Calculated properties

[DFT-PBE] Be3MgO4 (Cm, no. 8): average volume per atom = 8.3 A^3/atom
[DFT (LDA)] BiSbSe3 (R3m, no. 160): average volume per atom = 26.2 A^3/atom
[DFT-PBE] SrLa2In (Fm-3m): average volume per atom = 35.0 A^3/atom
[DFT (r2SCAN)] Al2BiLaO6 (P4/mmm, no. 123): average volume per atom = 10.7 A^3/atom
[DFT (LDA)] ordered Ge0.25Si0.75 (Pmn21, no. 31): average volume per atom = 20.1 A^3/atom
[optB88-vdW] Hf3P2S3 (P-62m, no. 189): average volume per atom = 19.5 A^3/atom
[DFT-PBEsol] ordered Hf0.5Ti0.5O2 (I41/amd, no. 141): average volume per atom = 9.9 A^3/atom
[PET-OMat-S (machine-learned potential)] AuMg3 (P-3c1, no. 165): average volume per atom = 20.3 A^3/atom; vs measured: volume 19.96 Å³/atom (diffraction)
[DFT-PBEsol] CoFe2Mn (P4mm, no. 99): average volume per atom = 10.9 A^3/atom
[DFT-PBEsol] Sn3STe2 (P-3m1, no. 164): average volume per atom = 28.4 A^3/atom
[DFT (LDA)] PtAg3 (Pm-3m, no. 221): average volume per atom = 15.7 A^3/atom
[DFT-PBEsol] ordered MnP0.5As0.5 (Pmc21, no. 26): average volume per atom = 12.6 A^3/atom
[SevenNet-0 (machine-learned potential)] ordered Sn0.5Si0.5O2 (Pmn21, no. 31): average volume per atom = 10.2 A^3/atom
[MACE-MPA-0 (machine-learned potential)] Ga2In3As4Sb (Imm2, no. 44): average volume per atom = 28.6 A^3/atom
[MACE-MPA-0+D3(BJ) (machine-learned potential)] NbNO (C2/m, no. 12): average volume per atom = 13.9 A^3/atom; vs measured: NbNO (P21/c): volume 10.65 Å³/atom (diffraction)
[SevenNet-l3i5 (machine-learned potential)] ordered Hf2Al0.25Ga0.75 (P422, no. 89): average volume per atom = 20.0 A^3/atom
[DFT-PBEsol] barium zinc oxysulfide (Cmcm, no. 63): average volume per atom = 18.9 A^3/atom; vs measured: volume 19.47 Å³/atom (240 K, diffraction)
[bond-order (force field)] gallium arsenide: average volume per atom = 22.7 A^3/atom; vs measured: volume 22.59 Å³/atom (diffraction)
[DFT-PBEsol] Fe2BaPAs (I4mm, no. 107): average volume per atom = 18.1 A^3/atom
[DFT-PBE] zirconium cobalt hydride (Cmcm, no. 63): average volume per atom = 7.9 A^3/atom
[DFT-PBEsol] indium arsenide: average volume per atom = 28.1 A^3/atom; vs measured: volume 27.79 Å³/atom (diffraction)
[rigid-ion Morse (force field)] Sn2ZnMg3O8 (Pm, no. 6): average volume per atom = 11.1 A^3/atom
[SevenNet-l3i5 (machine-learned potential)] KLaTi2O6 (Fm-3m): average volume per atom = 12.2 A^3/atom
[PET-MAD-S 1.6+D3(BJ) (machine-learned potential)] CdMg2O3 (C2/m, no. 12): average volume per atom = 10.5 A^3/atom
[DFT-PBE] rutile iridium oxide: average volume per atom = 10.9 A^3/atom; vs measured: volume 10.68 Å³/atom (diffraction)
[DFT-PBEsol] Nb3As (Pm-3n): average volume per atom = 16.4 A^3/atom; vs measured: Nb3As (P42/n): volume 17.22 Å³/atom (diffraction)
[DFT (r2SCAN)] AlY2ScO6 (P-6m2, no. 187): average volume per atom = 12.7 A^3/atom
[PET-MAD-S 1.6 (machine-learned potential)] WNbVTaO8 (Imm2, no. 44): average volume per atom = 11.0 A^3/atom
[DFT-PBEsol] Ba6BiLiN2 (P-6m2, no. 187): average volume per atom = 35.0 A^3/atom
[DFT (LDA)] InBP2 (R3m): average volume per atom = 17.4 A^3/atom
[DFT (LDA)] Na2Te (I4/mmm): average volume per atom = 30.0 A^3/atom; vs measured: Na2Te (Fm-3m): volume 32.42 Å³/atom (diffraction)
[DFT (r2SCAN)] PbSn3Se4 (Pm-3m, no. 221): average volume per atom = 27.8 A^3/atom